C26H8Br2F14N2O4 (P-1): theory against experiment

Volume. Calculations give 10.49 Å³/atom with LDA, 11.26 Å³/atom with rVV10, 11.64 Å³/atom with HSE06+D3, 11.34 Å³/atom with r²SCAN+D3(BJ), 11.83 Å³/atom with HSE06+D3(BJ) and 10.99 Å³/atom with r²SCAN+rVV10. Experiment gives 11.57 Å³/atom (100 K, diffraction).